Calculated properties

| crystal | symmetry | method | theoretical band gap [eV] | experiment |
|---|---|---|---|---|
| monoclinic O₂SnV | C2/m, #12 | HSE06 | 0.00 | - |
| orthorhombic B₃NaS₅ | Pna2₁, #33 | r²SCAN+rVV10 | 3.05 | - |
| orthorhombic InS₃Sc | Fddd, #70 | r²SCANh | 2.42 | - |
| half-Heusler LiMgSb | - | HSE06 | 1.68 | - |
| trigonal Cd₅SeTe₄ | P3m1, #156 | r²SCAN+rVV10 | 0.77 | Cd5SeTe4 (alloy, F-43m): band gap = 1.43 eV (photoluminescence) |
| cubic trimagnesium dinitride | Pn3̄m, #224 | r2SCAN | 1.63 | Mg3N2 (anti-bixbyite, Ia-3): band gap = 2.8 eV |
| 2H-molybdenum(IV) selenide | - | r²SCAN+rVV10 | 1.06 | band gap = 1.1 eV (2H, indirect, bulk) |
| monoclinic potassium hexachlorotellurate(IV) | - | HSE06 | 3.43 | - |
| orthorhombic AuBiNa₂ | Cmcm, #63 | HSE06 | 0.65 | - |
| tetragonal Cl₄HgLi₂ | I4̄2m, #121 | r²SCAN+rVV10 | 3.32 | - |
| tetragonal Ge₂Mn₂Y | I4/mmm, #139 | r2SCAN | 0.00 | - |
| orthorhombic BaN₈Si₆ | Imm2, #44 | HSE06 | 4.52 | - |
| monoclinic Ba₃O₁₃V₄ | C2/c, #15 | r²SCAN+U | 3.41 | - |
| Na2ZnSn3 | Cm | HSE06 | 0.00 | - |
| tetragonal AlTc | P4/mmm, #123 | r2SCAN | 0.00 | - |
| trigonal magnesium orthogermanate | P3̄m1, #164 | HSE06 | 5.43 | Mg2GeO4 (spinel, Fd-3m): optical gap = 5.1 eV (film, spectroscopic ellipsometry) |
| orthorhombic NaO₆SbTe | Imma, #74 | HSE06 | 2.86 | - |
| zinc-blende beryllium selenide | - | r²SCAN+rVV10 | 3.05 | band gap = 4.0 eV |
| tetragonal Cd₂OTe | I4̄2d, #122 | r2SCAN | 0.07 | - |
| tetragonal Fe₂Si₂Y | I4/mmm, #139 | r2SCAN | 0.00 | - |
| orthorhombic AsK | P2₁2₁2₁, #19 | HSE06 | 1.33 | - |
| cubic Ge₁₃Ir₄Y₃ | Pm3̄n, #223 | r2SCAN | 0.00 | - |
| tetragonal S₃SeZn₄ | I4̄2m, #121 | HSE06 | 3.09 | - |
| monoclinic Ag₂Ga₂S₃Te | C2, #5 | HSE06 | 1.97 | - |